Computed values

1. tetragonal Ni2HfSi2 in I4/mmm: r2SCAN mean atomic volume 13.3 A^3/atom
2. tetragonal dichromium boride in I4/mcm, (211)-oriented surface, non-spin-polarized: PBE E_vac − EF 4.85 eV [experiment: Cr2B (Fddd): work function = 2.46 eV (extrapolated to 0 K from linear high-temperature dependence)]
3. LiZn2GaO4 in Pc, compare: mixture: RPBE volume V from the Hammer–Hansen–Nørskov functional (RPBE) 12.14 A^3/atom, RPBE formation energy -1.599 eV per atom
4. monoclinic Zn3Cs2O4 in C2/c: r2SCAN+rVV10 net magnetization 0.00 μB per atom
5. tetragonal CuRaN in P4/mmm: r2SCAN+rVV10 mean atomic volume 21.3 A^3/atom
6. LaPt2Si in Cmcm, (131) surface: RPBE E_ads(C) from RPBE 3.20 eV, CH3 adsorption energy (RPBE) 0.16 eV, ΔE(*C) − ΔE(*CH3) (GGA-RPBE) 3.04 eV
7. Co3Ta (L12) at Ta richness 1: VASP (PBEsol) average surface energy 2.91 J m-2, work function spread 468 meV, averaged surface stress 2.28 N/m
8. CuAu-ordered GaAs0.5P0.5 in P-4m2: r2SCAN+rVV10 formation energy per atom -0.47 eV per atom
9. orthorhombic tricobalt boride in Pnma: r2SCAN formation energy per atom -0.11 eV per atom
10. IrB2 in Pmmn: r2SCAN+rVV10 mean atomic volume 9.5 A^3/atom
11. Be-doped CuAlS2 (10^19.6 cm⁻³) grown at 950 °C with an anion share of 1 and a Cu share of 1: our DFT code (r2SCAN) log10 p (cm^-3) 21.16, log10 of the compensating charge concentration in cm⁻³ 17.12, supersaturation in energy terms -0.406 eV
12. trigonal Sc2LiPo2Te2 in P-3m1: r2SCAN+rVV10 mass density 6.30 g/cm3, cohesive energy 3.95 eV per atom, electronic DOS g(EF) 0.308 per eV per atom
13. carbon-doped Al16Ga30B2N48 subjected to −1.05% strain: HSE (32% exact exchange) energy above the strain-free binary end members 92 meV per cation
14. trigonal GaScSeS2 in P-3m1: r2SCAN+rVV10 net magnetization 0.00 μB per atom
15. hexagonal AlHfB4 in P6/mmm, (0001)-oriented surface: r2SCAN surface energy γ 1.41 J m-2
16. tetragonal neptunium(VI) oxide in I4/mcm: r2SCAN maximum local magnetic moment 1.07 μB, spontaneous magnetization 0.00 T, energetic preference for ferromagnetism over the lowest-lying alternative ordering -35 meV per magnetic atom
17. orthorhombic TlO4N in Pcca: r2SCAN+rVV10 mean atomic volume 11.5 A^3/atom
18. tetragonal Al4Ba in I4/mmm, (110)-oriented surface: r2SCAN+rVV10 surface energy γ 1.07 J m-2
19. O incorporated into Al38Ga10N48: HSE (32% exact exchange) energy above the strain-free binary end members 7 meV per cation
20. tetragonal Ni2CsSi2 in I4/mmm: PBE mass density 4.49 g/cm3, E_compound − E_competing phases 250 meV per atom, cohesive energy 4.02 eV per atom, electronic DOS g(EF) 0.54 per eV per atom
21. H|Si1Ge1|H at −1% strain with 25×10¹² holes per cm²: r2SCAN Stark-induced change in the band gap -66 meV
22. orthorhombic potassium vanadium trioxide in Pbcm: r2SCAN mass density 2.93 g/cm3, E_compound − E_competing phases -19 meV per atom, cohesive energy 5.35 eV per atom [experiment: density = 2.848 g/cm³ (orthorhombic, calculated from measured cell, X-ray density)]
23. Li3Pd2H2 in I4/mmm: r2SCAN formation energy per atom -0.41 eV per atom
24. HS–Si(O)(O)–CH2–Si–F surface dimer at a strain of −1%: Quantum ESPRESSO (PBE, equivalent core) shift in 2p binding energy of the Si atom on the right 1.47 eV
25. germanium-doped Al40Ga6B2N48 subjected to −1.5% strain: VASP (PBEsol, Makov-Payne) (+/−) CTL depth 0.0635 eV, defect correlation energy U -0.0103 eV, E_opt 1.22 eV
26. MnFeCo4Ge2 in R-3m: r2SCAN maximum local magnetic moment 3.31 μB, spontaneous magnetization 1.39 T, Fermi-level spin polarization magnitude 100 %, energetic preference for ferromagnetism over the lowest-lying alternative ordering 181 meV per magnetic atom
27. Hf5Ge3Si in P63/mcm: r2SCAN E_compound − E_competing phases 42 meV per atom, electronic DOS g(EF) 0.38 per eV per atom
28. L21 SnMnNi2: r2SCAN mean atomic volume 13.6 A^3/atom [experiment: volume = 13.85 Å³/atom (diffraction)]
29. NaLuO2 in C2/c: HSE06 calculated Eg^dir 5.63 eV
30. Na–S complex in Al30In6N36: HSE06 level and multiphonon plus radiative capture, with detailed balance temperature position of the DLTS peak 703 K
31. rhombohedral potassium bismuthate in R-3, neutral oxygen monovacancy (V_O), oxygen chemical potential at its upper limit: r2SCAN energy of formation 1.60 eV
32. trigonal ScAgP2S6 in P-31c: HSE06+D3 calculated Eg^dir 2.98 eV, mass density 3.35 g/cm3, E_compound − E_competing phases -38 meV per atom